Calculated properties

Within DFT (PBEsol), hexagonal Be3Pd2Sc (space group P6/mmm, #191) is found to have a formation energy from the elements of -0.53 eV/atom.
TlCu6S4 (space group I4/mmm) was studied in r2SCAN meta-GGA, where its net magnetic moment μ equals 0.00 μB/atom.
Sc2NbC2 (space group P3m1) was studied in r2SCAN+rVV10, from the Fermi surface, where its ⟨ωp⟩ equals 2.72 eV.
Within r2SCAN meta-GGA, RuP (space group F-43m) is found to have a mean atomic volume of 17.4 Å³ per atom.
orthorhombic SnLi (space group Imma, #74) was studied in r2SCAN meta-GGA, where its formation energy from the elements equals -0.31 eV/atom. In experiments on SnLi (ζ), the formation enthalpy is -70.2 kJ/mol.
orthorhombic Ru2MgY2 (space group Immm, #71) was studied in r2SCAN, for the best-conducting or the mean polarisation (remark: above a zero of ε1 at 2.20 eV that is too damped to count), where its lowest plasmon energy for the most conductive or the average polarisation equals 12.79 eV.
rhombohedral CrLuSe3 (space group R3c, #161) was studied in r2SCAN+rVV10, averaged at 300 K, where its avg. mh* equals 0.53 m_0.
hexagonal Zn2Th (space group P63/mmc, #194) was studied in r2SCAN meta-GGA, where its net magnetic moment μ equals 0.00 μB/atom.
Within r2SCAN meta-GGA, orthorhombic CaYO4B (space group Pnma, #62) is found to have a mean atomic volume of 12.8 Å³ per atom.
tetragonal MoLa2O6 (space group I41/acd, #142) was studied in r2SCAN meta-GGA, where its mean atomic volume equals 15.0 Å³ per atom. Experiment gives MoLa2O6 (I-42m) a volume of 14.85 Å³/atom (diffraction).
Within r2SCAN meta-GGA, orthorhombic AlGaN2 (space group Pna21, #33) is found to have a formation energy from the elements of -1.14 eV/atom.
Within PBEsol, for the best-conducting or the mean polarisation, Lu2IrPd (space group Fm-3m) (wavelength: 633, thickness: 10) (remark: above a zero of ε1 at 2.65 eV that is too damped to count) is found to have a lowest plasmon energy for the most conductive or the average polarisation of 11.30 eV.
Within r2SCAN meta-GGA, trigonal OsFeTiSi (space group P3m1, #156) is found to have a mean atomic volume of 12.5 Å³ per atom.
B1 scandium antimonide was studied in PBEsol, Reuss's bound at 300 K, where its Reuss lower bound on the bulk modulus at T = 300 K from GGA-PBEsol equals 70 GPa. When it is measured, the bulk modulus is 58 GPa.
Within r2SCAN meta-GGA, rhombohedral yttrium amide (Y(NH2)3) (space group R3c, #161) is found to have a ρ of 2.21 g/cm^3, a ΔE vs. competing phases of 3 meV/atom and a cohesive energy of the solid of 3.91 eV/atom.
trigonal Sn2SrAs2 (space group P-3m1, #164) was studied in r2SCAN meta-GGA, where its theoretical band gap equals 0.06 eV.
rhombohedral Ti4GeC3 (space group R-3m, #166) was studied in r2SCAN meta-GGA, where its ρ equals 5.28 g/cm^3, its ΔE vs. competing phases equals 31 meV/atom, its cohesive energy of the solid equals 6.61 eV/atom and its N(EF) equals 0.26 per eV per atom.
Within r2SCAN meta-GGA, hexagonal SnHf2B2 (space group P-6m2, #187) is found to have a ρph(300 K) along the most conductive axis of 7.30 μΩ cm, an electrical resistivity anisotropy ratio (max/min) of 1.65, a phonon-limited resistivity at 77 K from the Ziman formula (r2SCAN) of 1.21 μΩ cm, a phonon-limited temperature coefficient of resistivity α (r2SCAN, 300 K) of 0.396 % per K, a r2SCAN Drude scattering time τ at 300 K of 21.5 fs and a plasma energy ħω_p (r2SCAN) of 5.20 eV.
tetragonal Sn4SrTe5 (space group I4/mmm, #139) (temperature: 300) was studied in PET-OMAD, anharmonic (SCPH) (on a structure that the potential relaxed and DFT didn't), where its lowest static phonon frequency in the supercell at 300 K (SCPH, machine-learned potential) equals 6 cm^-1, its lowest static phonon frequency among unit-cell-doubling modes at 300 K from SCPH using a machine-learning interatomic potential equals 12 cm^-1, its anharmonicity measure σ^A at 300 K (SCPH, MLIP) equals 0.36 and its F_vib(300 K, SCPH, MLIP) equals -81.6 meV/atom.
Within r2SCAN+rVV10, triclinic PbBa2O3 (space group P-1, #2) is found to have a formation energy from the elements of -2.34 eV/atom.
Within G0W0 with spin-orbit coupling, orthorhombic InNa5O4 (space group Pmmn, #59) is found to have a theoretical band gap of 4.25 eV.
cubic NbBa2TlO6 (space group Fm-3m, #225) was studied in G0W0@r2SCAN, where its theoretical difference between the direct and fundamental G0W0 band gaps without excitonic effects equals 0.15 eV.
cubic TcZrNaH6 (space group F-43m, #216) was studied in DFT-LDA, where its net magnetic moment μ equals 0.00 μB/atom.
Within PBEsol with the coupling to phonons, TaWC (space group P3m1) is found to have an electronic specific heat coefficient γ of 3.09 mJ/(mol K²).
Within HSE06, of the electrons alone, at long wavelengths, monoclinic CsCl2F7 (space group C2/m, #12) is found to have a birefringence Δn of 0.281 and a refractive index (RI) of 1.410.
Within r2SCAN meta-GGA, monoclinic WKRbO4 (space group Cm, #8) is found to have an electronic part of the relative permittivity (εel) of 2.54, a wavenumber of the lowest optical phonon at the Γ point of 34 cm^-1 and a highest phonon frequency at Γ with the non-analytical term correction of 941 cm^-1.
orthorhombic RbBr2F (space group Cmcm, #63) was studied in G0W0@r2SCAN (with r2SCAN's spin-orbit coupling added), where its minimum vertical band gap from one-shot GW with spin-orbit coupling equals 4.58 eV and its theoretical difference between the direct and fundamental band gaps (G0W0+SOC) equals 0.00 eV.
tetragonal Zn2GeSe4 (space group I-42m, #121) was studied in perturbation theory for the dielectric response (r2SCAN), where its electronic dielectric constant used for the polaron calculation equals 6.81.
Within r2SCAN+rVV10, for one domain at 0 K, rhombohedral LaCaN2H (space group R3m, #160) is found to have an unsigned longitudinal piezoelectric modulus d in the c direction of 2.4 pC/N.
Within r2SCAN+rVV10, hexagonal aluminum fluoride (AlF3) (space group P6/mmm, #191) is found to have a wavenumber of the lowest optical phonon at the Γ point of 149 cm^-1 and a highest phonon frequency at Γ with the non-analytical term correction of 813 cm^-1.
Within r2SCAN meta-GGA, CaMgZr2N4 (space group R-3m) is found to have a static εr of 59.0.
Within r2SCAN meta-GGA, tetragonal Sm2VO8P (space group I-4m2, #119) is found to have a formation energy from the elements of -3.27 eV/atom.